Computed values

[DFT (r2SCAN)] Fe2RhSi [R-3m]: volume = 12.0 Å³ per atom
[DFT (r2SCAN)] Al₁₇Mo₄S₃₂ (aluminum molybdenum sulfide) [No. 111] (remark: the magnetic order is undecided): net moment = 0.02 μB per atom
[DFT (PBE)] LiGdSn intermetallic [No. 216]: net moment = 0.00 μB per atom
[DFT (r2SCAN)] RbNaSi2H6 [Cm]: shear modulus = 5 GPa, Young's modulus = 14 GPa
[DFT (PBE)] B1 Be1 F1 O2 [No. 4]: net moment = 0.00 μB per atom
[DFT (r2SCAN)] C2 Ca1 Li1 N1 [No. 8], NSP calculation: density = 2.26 g/cm³, cohesive energy = 5.29 eV/atom
[r2SCANh] dimagnesium titanate [No. 91]: computed least direct gap = 4.94 eV, density = 3.58 g/cm³, energy above competing phases = 5 meV/atom [experimental value: density 3.52 g/cm³ (tetragonal)]
[optB86b-vdW] caesium tetrachlorogallate [No. 11]: density = 3.10 g/cm³
[hybrid DFT (HSE06)] Mg₃PtO₅ (magnesium platinum oxide) [No. 12]: computed least direct gap = 4.01 eV
[rev-vdW-DF2] PSI [P21/c]: energy of formation = -0.13 eV per atom
[DFT (r2SCAN)] MnRh₂Si₂ (manganese rhodium silicide) [No. 62]: net moment = 0.00 μB per atom
[DFT (r2SCAN)] palladous sulfate [No. 15]: volume = 14.2 Å³ per atom
[r2SCAN+U] TlVF₄ (thallium vanadium fluoride) [No. 11]: computed least direct gap = 1.75 eV
[DFT (r2SCAN)] TlMnTe₂ (thallium manganese telluride) [No. 119]: energy of formation = -0.35 eV per atom
[DFT (r2SCAN)] RbOsO₃ (rubidium osmium oxide) [No. 201]: density = 7.57 g/cm³, cohesive energy = 4.91 eV/atom
[r2SCAN+rVV10] CsNdTe2 [R-3m] (remark: 4f moments left out): net moment = 0.00 μB per atom
[a test of r2SCAN's magnetic order (no splitting calculated)] Sr3OsN3 [P63/m]: mean altermagnetic splitting in HSE06 = 0.000 eV
[DFT (r2SCAN)] LiCoS₂ (lithium cobalt sulfide) [No. 122]: largest atomic moment = 2.08 μB, magnetisation = 0.00 T, size of the spin polarisation at Fermi level = 0.0 %, lead of parallel spins over the best other order = -148 meV per magnetic atom
[DFT (r2SCAN)] MgZn₂Se₃ (magnesium zinc selenide) [No. 119]: volume = 23.9 Å³ per atom
[DFT (r2SCAN)] NdFe4Sb12 [Im-3] (remark: 4f moments left out): largest atomic moment = 1.24 μB, magnetisation = 0.00 T, size of the spin polarisation at Fermi level = 0.0 %, lead of parallel spins over the best other order = -28 meV per magnetic atom [experimental value: ordered moment 2.04 μB (polycrystal, for Nd, about 28% Nd deficiency, neutron diffraction)]
[DFT (PBE)] SrCaGe (strontium calcium germanide) [No. 62]: volume = 31.0 Å³ per atom [experimental value: volume 30.77 Å³/atom (diffraction)]
[r2SCAN+U+rVV10] CsTiCl₄ (cesium titanium chloride) [No. 127] (remark: the magnetic order is undecided): net moment = 0.17 μB per atom
[hybrid DFT (HSE06)] NaYTe₂ (sodium yttrium telluride) [No. 141]: computed band gap = 1.70 eV
[DFT (r2SCAN)] Gd3O3N [Cmcm]: computed band gap = 1.42 eV
[DFT (PBE)] CsCl-type ruthenium monosilicide: shear modulus = 102.4 GPa, Young's modulus = 271 GPa
[r2SCAN+U] NaAlCrF₆ (sodium aluminum chromium fluoride) [No. 113]: computed least direct gap = 1.77 eV
[DFT (r2SCAN)] Ba₂SrCl₆ (barium strontium chloride) [No. 174]: electronic permittivity by r2SCAN = 3.11
[hybrid DFT (HSE06)] HfZrI₄ (hafnium zirconium iodide) [No. 11]: computed least direct gap = 0.74 eV, density = 5.91 g/cm³, energy above competing phases = 48 meV/atom
[RPBE] LaIrSi₃ (lanthanum iridium silicide) [No. 107], compare: mixture: volume in RPBE = 18.58 Å³ per atom, formation energy in RPBE = -0.828 eV per atom [experimental value: volume 18.04 Å³/atom (diffraction)]
[DFT (r2SCAN)] Cu₂NiO₃ (copper nickel oxide) [No. 59]: computed least direct gap = 1.06 eV
[DFT (r2SCAN)] MnBe₂ intermetallic [No. 194]: density = 4.32 g/cm³, cohesive energy = 3.84 eV/atom, states at Fermi level = 0.136 per eV per atom [experimental value: density 4.494 g/cm³ (X-ray density)]
[hybrid DFT (HSE06)] Li₆Mg₄O₇ (lithium magnesium oxide) [No. 166]: computed least direct gap = 6.39 eV